Calculated properties

| crystal | space group | case | method | remark | top zone-centre optical mode [cm⁻¹] | experiment |
|---|---|---|---|---|---|---|
| Cl$_{2}$O$_{2}$Sn$_{2}$Zn | C2/m, no. 12 | - | SevenNet-l3i5 (machine-learned potential) | without LO-TO splitting | 482 | - |
| Ca3Mn2FeO9 | P3m1 | - | MACE-MPA-0 (machine-learned potential) | without LO-TO splitting | 630 | - |
| Al$_{2}$As$_{2}$Ga$_{3}$Sb$_{3}$ | I-4m2, no. 119 | - | DFT (r2SCAN) | without LO-TO splitting | 356 | - |
| InAs | Fm-3m | on the lattice of InSb | DFT (LDA) | without LO-TO splitting | 46 | unstrained InAs (F-43m): highest zone-centre phonon 216.3 cm⁻¹ (Raman line scan) |
| Al$_{2}$NiRh | Fm-3m, no. 225 | - | PET-OMat-S (machine-learned potential) | without LO-TO splitting | 323 | - |
| carbonyl sulfide (COS) | R3m, no. 160 | under 2 GPa pressure | DFT (LDA) | without LO-TO splitting | 2029 | COS (R3m): highest zone-centre phonon 2004 cm⁻¹ (film, 65 K, infrared transmission at normal incidence) |
| As$_{2}$NbTa | Pc, no. 7 | - | PET-MAD-S 1.6 (machine-learned potential) | without LO-TO splitting | 278 | - |
| HfLaO$_{6}$Sb | P312, no. 149 | - | SevenNet-0 (machine-learned potential) | without LO-TO splitting | 631 | - |
| CrGa$_{2}$Ir$_{2}$NiTi$_{2}$ | P-4m2, no. 115 | - | DFT (LDA) | without LO-TO splitting | 296 | - |
| Y2Fe2CGe2 | C2/m | - | MACE-MPA-0 (machine-learned potential) | without LO-TO splitting | 821 | - |
| Al$_{3}$AuCu$_{2}$ | P4/mmm, no. 123 | - | EAM (force field) | without LO-TO splitting | 279 | - |
| Ba$_{3}$Ni$_{2}$O$_{5}$ | Cmmm, no. 65 | - | PET-OMat-S (machine-learned potential) | without LO-TO splitting | 482 | - |
| NaCaInF6 | P3 | - | PET-MAD-S 1.6 (machine-learned potential) | without LO-TO splitting | 446 | - |
| GaInSb$_{2}$ | P4/mmm, no. 123 | - | DFT-PBEsol | without LO-TO splitting | 149 | - |
| Bi6TeO12 | R-3 | - | SevenNet-l3i5 (machine-learned potential) | without LO-TO splitting | 629 | - |
| LaNa3Se3 | R-3 | - | DFT-PBEsol | without LO-TO splitting | 220 | - |